crystal; space group; case; functional; calculated band gap [eV]; experiment
cristobalite-type GeO₂; #92; strained +2.4% in shear between [100] and [001]; DFT-r2SCAN; 4.06; unstrained GeO2 (rutile, P42/mnm): band gap 4.68 eV (10 K, optical absorption)